PBE run on CaCd3F8 (space group Pm-3m) finished: density = 5.311 g/cm³, mean distance to the nearest neighbour = 2.376 Å, lattice constant a = 5.490 Å, mean distance from Ca to its 8 nearest neighbours = 2.376 Å, mean distance from Cd to its 8 nearest neighbours = 2.378 Å
PBEsol run on MgZnSSe (space group P3m1), (11-20) surface, 10.0 Å film finished: ionization energy = 6.02 eV
PBEsol run on TaMoN2 (space group P3m1), (11-20) surface, 6.1 Å film finished: density of states within about 0.2 eV of the Fermi level = 0.380 states/eV per atom
r²SCAN run on marcasite-type ruthenium diarsenide (space group Pnnm), neutral N_i, supercell of 24 atoms finished: net spin moment of the cell = 1 μB, largest spin moment on one atom = 0.275 μB
PBE+D3(BJ) run on Be3ZnO4 (space group I-42m), Li_Be (site 1 of 2), biaxial ε∥ = +0.5% on (001), doping level 1/15 finished: net spin moment of the cell = 1 μB, largest spin moment on one atom = 0.109 μB
PET-OMat-S (machine-learned potential) run on NaLiMnTa3O8 (space group R3m) finished: volume = 12.5 Å³ per atom
HSE06@PBE run on stishovite (silica), (100) facet, t_film = 16.9 Å finished: theoretical band gap = 6.52 eV; vs expt.: bulk SiO2 (P42/mnm): optical gap 8.75 eV (single crystal, 290 K, optical absorption threshold)
WC run on MgZn3O4 (010) (space group Amm2), t_film = 4.0 Å (remark: doubtful: it includes the strain energy of another functional's geometry) finished: surface energy = 2.97 J/m²
revPBE run on ZrSnS4 (space group P2/m), sheet, 3 layers finished: electron affinity = 6.36 eV
LDA run on FeNiP4 (space group P2/m), (110) surface, 5.0 Å film (remark: doubtful: it includes the strain energy of another functional's geometry) finished: surface energy = 1.08 J/m²
PBE run on WC-type niobium nitride, neutral V_Nb, supercell of 36 atoms finished: density of states within about 0.4 eV of the Fermi level = 0.215 states/eV per atom
HSEsol run on In3GaSe3S (space group Cm), freestanding sheet, 2 ML finished: theoretical smallest direct gap = 1.911 eV